Formula & Symmetry & Case & Functional & Result & experimental value \\
\hline
wurtzite silver bromide & - & - & GFN1-xTB (tight binding) & c33 50.76 GPa; c44 4.96 GPa; ν (Hill average) 0.427; longitudinal sound speed in the polycrystalline material 3.020 km s⁻¹; shear sound speed (polycrystalline) 1.076 km s⁻¹; Debye temperature from elastic constants 115.1 K & AgBr (Fm-3m): Poisson's ratio = 0.399, longitudinal speed of sound = 2.9 km/s, Debye temperature = 140 K (calorimetric, fit at T near theta/2) \\
MgCdS₂ & No. 156 & - & LDA & c33 95.16 GPa; c44 15.69 GPa & - \\
Ba₂SnZrO₆ & No. 123 & - & AM05 & c33 291.7 GPa; c44 88.88 GPa; ν (Hill average) 0.231; longitudinal sound speed in the polycrystalline material 6.428 km s⁻¹; shear sound speed (polycrystalline) 3.804 km s⁻¹; Debye temperature from elastic constants 513.7 K & - \\
OsPt₂Ni & No. 123 & - & PBEsol & c33 468.2 GPa; c44 151.9 GPa; Drude plasma energy ħω_p averaged over directions 6.792 eV; Drude plasma frequency for light polarized in the basal plane 6.859 eV; c-axis Drude plasma frequency 6.658 eV; directionally averaged resistivity–mean free path product 5.029 10⁻¹⁶ Ω m² & - \\
In3AlP4 & P3m1 & - & PBEsol & c33 141.9 GPa; c44 27.97 GPa; ν (Hill average) 0.293; calculated Vickers hardness (empirical relation) 5.143 GPa; longitudinal sound speed in the polycrystalline material 5.218 km s⁻¹; shear sound speed (polycrystalline) 2.824 km s⁻¹ & - \\
Cd₅HgTe₆ & No. 156 & - & PBEsol & c33 70.75 GPa; c44 11.36 GPa; ν (Hill average) 0.351; longitudinal sound speed in the polycrystalline material 3.102 km s⁻¹; shear sound speed (polycrystalline) 1.488 km s⁻¹; Debye temperature from elastic constants 153.4 K & - \\
HfNb3C2N2 & P-6m2 & on the lattice of TiNb3C2N2 & PBE & c33 680.0 GPa; c44 121.2 GPa & - \\
ZrGeO₄ (zirconium germanate) & No. 119 & - & LDA & c33 271.9 GPa; c44 38.89 GPa; ν (Hill average) 0.366; longitudinal sound speed in the polycrystalline material 7.181 km s⁻¹; shear sound speed (polycrystalline) 3.300 km s⁻¹; Debye temperature from elastic constants 481.4 K & - \\
In₂AlAs₃ & No. 156 & - & revPBE+D3(BJ) & c33 119.0 GPa; c44 25.78 GPa; ν (Hill average) 0.294; calculated Vickers hardness (empirical relation) 4.512 GPa; longitudinal sound speed in the polycrystalline material 4.474 km s⁻¹; shear sound speed (polycrystalline) 2.418 km s⁻¹ & - \\
TaMoS₂Se₂ & No. 187 & - & rev-vdW-DF2 & c33 55.77 GPa; c44 11.42 GPa & - \\
HfZr3O8 & P-42m & - & PBEsol & c33 316.7 GPa; c44 31.65 GPa & - \\
wurtzite cadmium sulfide & - & - & PBE & c33 84.59 GPa; c44 14.91 GPa; ν (Hill average) 0.355; longitudinal sound speed in the polycrystalline material 4.068 km s⁻¹; shear sound speed (polycrystalline) 1.929 km s⁻¹; Debye temperature from elastic constants 217.7 K & C33 = 93.6 GPa, C44 = 15 GPa, Poisson's ratio = 0.364 (isotropic average of measured elastic constants), longitudinal speed of sound = 4.5 km/s (300 K), transverse speed of sound = 1800 m/s (hexagonal, point group 6mm, single crystal, shear mode), Debye temperature = 215 K (hexagonal) \\
WMoS4 & P-6m2 & - & rVV10 & c33 57.00 GPa; c44 14.05 GPa; ν (Hill average) 0.238 & - \\
ZrSiTe (zirconium silicon telluride) & No. 129 & keeping the ZrGeTe lattice & PBE+D3(BJ) & c33 100.5 GPa; c44 70.79 GPa & - \\
Zr₂Co₂BiSb & No. 160 & - & PBE & c33 202.9 GPa; c44 80.46 GPa & - \\